Computed values

Formula & Symmetry & Case & Functional & V/N [Å³ per atom] & measured \\
\hline
rhombohedral InGaAsSb & R3m, rhombohedral & (0001) in-plane biaxial strain of +2% & PET-OMat-S (machine-learned potential) & 31.1 & - \\
TaNb3C2N2 & R-3m & - & MACE-MPA-0 (machine-learned potential) & 11.2 & - \\
HfZrNb3CN4 & Imm2 & - & PET-OMAD-S (machine-learned potential) & 11.1 & - \\
tetragonal InGeSbTe₄ & I4̄m2, tetragonal & pressurized to 6 GPa & DFT-PBEsol & 27.1 & - \\
orthorhombic Gd₂Ni₃In₉ & Cmcm, orthorhombic & - & PBE+U & 21.2 & - \\
hexagonal Nb₂MnCo₃ & P6₃/mmc, hexagonal & - & DFT (r2SCAN) & 13.3 & - \\
L10 NiCu & P4/mmm, tetragonal & uniaxial strain ε = +0.5% along [110] & MEAM (force field) & 11.4 & - \\
tetragonal ordered Sn₀.₅Ge₀.₅Pb₃ & P4̄2m, tetragonal & (001) in-plane biaxial strain of +1.5% & DFT-PBE & 40.7 & - \\
tetragonal Ruddlesden-Popper Sr3Hf2O7 & I4/mmm & - & SevenNet-l3i5 (machine-learned potential) & 15.0 & - \\
rhombohedral GeSiCSn & R3m, rhombohedral & - & PET-OMAD-S (machine-learned potential) & 18.3 & - \\
hexagonal InTe & P6₃/mmc, hexagonal & uniaxial strain ε = +1.5% along [112̄0] & PET-OMAD-S+D3(BJ) (machine-learned potential) & 33.1 & unstrained InTe (Fm-3m): volume = 29.22 Å³/atom (diffraction) \\
SbGaSe2Te & R3m & - & PET-MAD-S 1.6+D3(BJ) (machine-learned potential) & 26.1 & - \\